DFT results

compound, space group, system, method, remark, result, experimental value
orthorhombic tridymite (SiO₂), "C222₁, No. 20", -, PBE+D4, -, volume 14.3 Å^3/atom, volume = 15.08 Å³/atom (diffraction)
rutile TiO₂, -, "neutral H interstitial, Ti-rich environment, 24 atoms per supercell", DFT-PBEsol, -, E_form 0.16 eV, -
RbNa2BO3, Pmmn, -, DFT-PBE, -, crystal density 3.154 g/cm^3; mean nearest-neighbor separation 1.886 Å; unit-cell edge length a 5.741 Å; b-axis lattice constant 6.197 Å; lattice parameter c 5.632 Å; average nearest-neighbor distance around Rb (CN = 24) 3.329 Å, "a = 5.68, b = 6.133, c = 5.549 Å (diffraction, on the paper's own axes)"
Li2LuCl5, I4/m, "(100) surface, 8.1 Å film", DFT (LDA), -, ionization energy 7.68 eV, -
AlN, F-43m, "(110) surface, 4.6 Å film", HSE06@PBE, -, electron affinity (EA) 3.14 eV, "AlN (phase not stated): electron affinity = 1.9 eV (clean surface, approximate)"
Ti₂GeO₆, "C222, No. 21", -, rigid-ion Morse (force field), -, bulk modulus B0 98 GPa, -
Pb₃Zr₂TiO₉, "P3m1, No. 156", -, PBE+U, -, volume 14.3 Å^3/atom, -
ScBi₃O₄Se₂, "Amm2, No. 38", -, MACE-MPA-0 (machine-learned potential), -, volume 18.4 Å^3/atom, -
δ-AuSn, -, "(10-10) face, film thickness 7.6 Å", DFT-PBE, -, average DOS within approximately ±0.2 eV of the Fermi level 0.561 states/eV per atom, -
ordered Ga₀.₂Al₀.₈As₀.₂P₀.₈, "I-4, No. 82", -, PBE+D3(BJ), doubtful, electron band mass 0.33 mₑ, -
Ta₂Nb₂Mo₂C₃, "C2/m, No. 12", -, PET-MAD-S 1.6 (machine-learned potential), without LO-TO splitting, highest phonon wavenumber at q = 0 (without LO–TO splitting) 653 cm-1, -
Si₄H, -, "nanosheet, outermost H replaced by Br", HSE06@PBE, -, computed min. direct gap 2.316 eV, -
PdPtSbI, "P3m1, No. 156", "(11-20) face, film thickness 6.3 Å", DFT-PBE, -, mean nearest-neighbor separation 2.694 Å; geometric slab thickness excluding atomic radii 4.605 Å; minimum distance between any two atoms 2.615 Å, -
Ag₂CuAl, "Cm, No. 8", "(010) face, film thickness 4.4 Å", PET-OMat-S (machine-learned potential), -, γ_surf 1.16 J m⁻², -
ordered CdTe₀.₅Se₀.₅, "P-4m2, No. 115", -, GLLB-SC, -, computed bandgap energy 1.05 eV, -
TiTaO₄, "Cmmm, No. 65", "(010) face, film thickness 13.5 Å", DFT-PBEsol, -, computed bandgap energy 0.00 eV, -
K2PbPCl, Cmmm, -, DFT-PBE, without LO-TO splitting, highest phonon wavenumber at q = 0 (without LO–TO splitting) 307 cm-1, -
2H-SiC, "P6₃mc, No. 186", "neutral C monovacancy, C-rich environment, 36 atoms per supercell", DFT-PBEsol, doubtful: it includes the strain energy of another functional's geometry, E_form 4.58 eV, -
MgO, -, "(001) film, about 8 Å thick, with Cu for the outermost Mg", DFT (LDA), -, mean nearest-neighbor separation 2.081 Å; thickness t measured between outermost atomic centres 6.346 Å; nearest-neighbor distance between a substituted site and the rest of the film 2.081 Å, -
BiSbTe3, R3m, "sheet, 3 layers", r2SCAN+rVV10, doubtful, ionization energy 5.10 eV, -
fcc Li, -, -, revPBE, -, average DOS within approximately ±0.2 eV of the Fermi level 0.499 states/eV per atom; Fermi velocity averaged over the Fermi surface 8.051 10⁵ m/s, -
1T-PtSSe, -, "nanosheet, 3 layers thick", DFT (LDA), doubtful, average DOS within approximately ±0.2 eV of the Fermi level 0.153 states/eV per atom, -
ordered W₀.₅Mo₀.₅Se₂, "P-6m2, No. 187", "neutral antisite Se on the Mo sublattice, 24-atom simulation cell", DFT-PBEsol, "doubtful: the moment doesn't fit the electron count, so bands are partly filled on this k-mesh", computed max. energy gap near EF 0.307 eV; computed energy of the lowest unoccupied state relative to the highest occupied state 0.000 eV, "W0.5Mo0.5Se2 (monolayer, P63/mmc): optical gap = 1.57 eV (monolayer, 300 K, photoluminescence)"
CsCl-type LaHg, "Pm-3m, No. 221", "(110) face, film thickness 13.8 Å", DFT-PBE, -, γ_surf 0.67 J m⁻², -